Calculated properties

TiSiO4 in Cmmm, at 10 GPa by HSE06 -> theoretical band gap 2.70 eV
Rb2LiIrBr6 in P-3m1, +1.2% biaxial strain in the (11-20) plane by r2SCAN -> theoretical band gap 2.00 eV
Mg3ZnCd in Imm2, at 1.5 GPa by HSEsol -> theoretical band gap 0.00 eV
M-type LuTaO4 in C2/c by DD-RSH-CAM -> theoretical band gap 7.08 eV
Ca2AsH in P-3m1 by r2SCAN -> theoretical band gap 0.87 eV
Ba2SrWO6 in Fm-3m by BEEF-vdW -> theoretical band gap 2.84 eV
NaTaN2 in I-42d by HSE06 -> theoretical band gap 3.76 eV
SnBi2Te4 in R-3m by rVV10 -> theoretical band gap 0.35 eV
polar orthorhombic HfO2 in Pca21, -2% biaxial strain in the (001) plane by HSE06 -> theoretical band gap 6.04 eV [expt.: HfO2 (phase not stated): band gap 5.6 eV (approximate, gate dielectric)]
rock-salt NaF in Fm-3m, +3% biaxial strain in the (111) plane by HSE06 -> theoretical band gap 8.33 eV [expt.: unstrained NaF (Fm-3m): band gap 11.5 eV]
NiSiP in F-43m by PBEsol -> theoretical band gap 0.00 eV
Cs4PdPtH4 in Cmmm by SCAN0 -> theoretical band gap 2.74 eV
Sc2MoAl5 in I4mm by PBEsol -> theoretical band gap 0.00 eV
Ca4P2ClI in R-3m by r²SCANh+SOC -> theoretical band gap 2.43 eV
MgO, +1.6% uniaxial strain along [110] by PBEsol -> theoretical band gap 4.45 eV [expt.: unstrained MgO (Fm-3m): band gap 7.6 eV]
MoTe2 in P-6m2 by RS-DDH -> theoretical band gap 1.35 eV [expt.: MoTe2 (2H, P63/mmc): band gap 1.0 eV (indirect, bulk)]
LiNaAl2S4 in I-4, on the lattice of LiAgAl2S4 by PBEsol -> theoretical band gap 3.53 eV
In3Al2P2Sb3 in R3m, +3% biaxial strain in the (0001) plane, other dimensions held by AM05 -> theoretical band gap 0.00 eV
InTlS2 in I4/mcm by LDA -> theoretical band gap 0.00 eV [expt.: InTlS2 (layered, C2/c): band gap 2.28 eV (fundamental absorption edge)]
NbPt3S8 in P-3m1 by r²SCAN+SOC -> theoretical band gap 0.00 eV
Pt2S3Te in P3m1, +3% biaxial strain in the (0001) plane, other dimensions held by HSE06+D3(BJ) (remark: doubtful: it relaxed to a cell whose proportions differ from the given one's by over 8%) -> theoretical band gap 0.00 eV
wurtzite BP in P63mc, +1.6% uniaxial strain along [0001], other dimensions held by HSE06 -> theoretical band gap 1.81 eV [expt.: unstrained BP (sphalerite): band gap 2.1 eV (298 K, approximate)]
LiCu3O2 in P2 by HSE06 -> theoretical band gap 2.56 eV
YAgTeSe in Cmm2 by PBEsol+SOC -> theoretical band gap 0.57 eV
Ba2Bi2O2S3 in C2/m, -2.25% biaxial strain in the (100) plane, other dimensions held by PBEsol -> theoretical band gap 1.54 eV
NbCoGa2 in P4/mmm by HISS -> theoretical band gap 0.00 eV
C2SbO3 in C2/m by rVV10 (remark: doubtful: it relaxed to a cell whose proportions differ from the given one's by over 8%) -> theoretical band gap 2.02 eV
Ti3SeS5 in R3, on the lattice of Zr3SeS5 by evGW0@r²SCAN -> theoretical band gap 1.48 eV
WPtCd in P4/nmm, -3% biaxial strain in the (001) plane by HSE06 -> theoretical band gap 0.00 eV
GaAl3P3As in Pm by TPSS -> theoretical band gap 1.41 eV
VWN in Imma by HSE06 -> theoretical band gap 0.00 eV
TaNbRu in Fmmm by r²SCAN+rVV10 -> theoretical band gap 0.00 eV